DFT results

At the SevenNet-l3i5 (machine-learned potential) level, AuFeMn2O6 (R3) (remark: without LO-TO splitting) shows a maximum zone-center phonon frequency (no LO-TO splitting) of 491 cm^-1.

At the DFT-PBEsol level, a sheet of InGaS2 (-1% biaxial strain in its plane) (remark: without LO-TO splitting) shows a maximum zone-center phonon frequency (no LO-TO splitting) of 341 cm^-1.

According to Stillinger-Weber (force field), 2H-ZnSe (+3% (0001) biaxial strain, out-of-plane dimension fixed) (remark: without LO-TO splitting) has a maximum zone-center phonon frequency (no LO-TO splitting) of 320 cm^-1. Experiment gives unstrained ZnSe (zinc blende, F-43m) a highest zone-centre phonon of 205 cm⁻¹ (powder, 300 K, Raman scattering).

At the PET-OMAD-S (machine-learned potential) level, InGa2Bi3 (P3m1) (remark: without LO-TO splitting) shows a maximum zone-center phonon frequency (no LO-TO splitting) of 170 cm^-1.

At the MACE-MPA-0 (machine-learned potential) level, MgSc2C2 (P-6m2) (+0.5% biaxial strain in the (0001) plane) (remark: without LO-TO splitting) shows a maximum zone-center phonon frequency (no LO-TO splitting) of 550 cm^-1.

At the MACE-MPA-0 (machine-learned potential) level, Co5PdNi (Cm) (remark: without LO-TO splitting) shows a maximum zone-center phonon frequency (no LO-TO splitting) of 238 cm^-1.

According to DFT-PBEsol, fluorite-type Al2Cu (Fm-3m) (-3% biaxial strain in the (001) plane, other dimensions held) (remark: without LO-TO splitting) has a maximum zone-center phonon frequency (no LO-TO splitting) of 336 cm^-1.

At the DFT-PBEsol level, CoSe (P6_3/mmc) (at a pressure of 3 GPa) (remark: without LO-TO splitting) shows a maximum zone-center phonon frequency (no LO-TO splitting) of 266 cm^-1.

According to PET-OMat-S (machine-learned potential), ZrMoTi2Si4 (Pmmm) (remark: without LO-TO splitting) has a maximum zone-center phonon frequency (no LO-TO splitting) of 404 cm^-1.

According to DFT-PBEsol, Ga2AlAs3 (P3m1) (remark: without LO-TO splitting) has a maximum zone-center phonon frequency (no LO-TO splitting) of 363 cm^-1.

According to DFT-PBEsol, Sr2Mg3As2O2 (I4/mmm) (remark: without LO-TO splitting) has a maximum zone-center phonon frequency (no LO-TO splitting) of 465 cm^-1.

According to PET-MAD-S 1.6 (machine-learned potential), TaNbVN3 (P-6) (remark: without LO-TO splitting) has a maximum zone-center phonon frequency (no LO-TO splitting) of 709 cm^-1.

According to EAM (force field), Co3NiCu4 (C2) (remark: without LO-TO splitting) has a maximum zone-center phonon frequency (no LO-TO splitting) of 301 cm^-1.

According to DFT-PBEsol, SnGe2C3 (Imm2) (remark: without LO-TO splitting) has a maximum zone-center phonon frequency (no LO-TO splitting) of 732 cm^-1.

According to DFT-PBEsol, PbNaO2 (P4/mmm) (remark: without LO-TO splitting) has a maximum zone-center phonon frequency (no LO-TO splitting) of 419 cm^-1.

At the PET-OMat-S (machine-learned potential) level, LaPd2Si (R-3m) (remark: without LO-TO splitting) shows a maximum zone-center phonon frequency (no LO-TO splitting) of 276 cm^-1.

According to DFT (LDA), CuAlTe2 (P3m1) (-1% isotropic strain within the (0001) plane) (remark: without LO-TO splitting) has a maximum zone-center phonon frequency (no LO-TO splitting) of 371 cm^-1.

At the PBE+D3(BJ) level, 3R-WS2 (+2% (10-10) biaxial strain, out-of-plane dimension fixed) (remark: without LO-TO splitting) shows a maximum zone-center phonon frequency (no LO-TO splitting) of 426 cm^-1. As measured, unstrained WS2 (P63/mmc) has a highest zone-centre phonon of 438.3 cm⁻¹ (powder, 300 K, infrared reflectance).

According to MACE-MPA-0 (machine-learned potential), SnGe (P6_3mc) (uniaxially strained by -2.4% along [0001]) (remark: without LO-TO splitting) has a maximum zone-center phonon frequency (no LO-TO splitting) of 194 cm^-1.

At the PET-OMat-S (machine-learned potential) level, Na3SbTe4 (Pm-3m) (remark: without LO-TO splitting) shows a maximum zone-center phonon frequency (no LO-TO splitting) of 169 cm^-1.

At the PBE+D3(BJ) level, HgZnS2 (P3m1) (+0.5% isotropic strain within the (10-10) plane) (remark: without LO-TO splitting) shows a maximum zone-center phonon frequency (no LO-TO splitting) of 326 cm^-1.

According to AM05, Li2HgBi (F-43m) (remark: without LO-TO splitting) has a maximum zone-center phonon frequency (no LO-TO splitting) of 267 cm^-1.

According to DFT-PBEsol, MgZnPI (P3m1) (at a pressure of 4 GPa) (remark: without LO-TO splitting) has a maximum zone-center phonon frequency (no LO-TO splitting) of 439 cm^-1.

At the DFT-PBE level, YPd3Ge (P4mm) (remark: without LO-TO splitting) shows a maximum zone-center phonon frequency (no LO-TO splitting) of 280 cm^-1.

At the SCAN level, AgAu2N (P4/mmm) (remark: without LO-TO splitting) shows a maximum zone-center phonon frequency (no LO-TO splitting) of 510 cm^-1.

According to PBE+D4, B2 AuZn (Pm-3m) (remark: without LO-TO splitting) has a maximum zone-center phonon frequency (no LO-TO splitting) of 158 cm^-1.

According to PBEsol+SOC, half-Heusler MgCuBi (remark: without LO-TO splitting) has a maximum zone-center phonon frequency (no LO-TO splitting) of 193 cm^-1.

According to PET-MAD-S 1.6 (machine-learned potential), CaY (Pm-3m) (uniaxially strained by -3% along [110]) (remark: without LO-TO splitting) has a maximum zone-center phonon frequency (no LO-TO splitting) of 180 cm^-1.

At the DFT-PBEsol level, Y2ScInN4 (Cm) (-1% isotropic strain within the (001) plane) (remark: without LO-TO splitting) shows a maximum zone-center phonon frequency (no LO-TO splitting) of 592 cm^-1.

According to DFT-PBEsol, glaserite-type K3NaSe2O8 (uniaxially strained by +1.5% along [1-100]) (remark: without LO-TO splitting) has a maximum zone-center phonon frequency (no LO-TO splitting) of 903 cm^-1.

At the PET-OMat-S (machine-learned potential) level, Ge3HfSn2S9 (Cmmm) (remark: without LO-TO splitting) shows a maximum zone-center phonon frequency (no LO-TO splitting) of 392 cm^-1.

According to DFT-PBE, Al5NP4 (Imm2) (remark: without LO-TO splitting) has a maximum zone-center phonon frequency (no LO-TO splitting) of 634 cm^-1.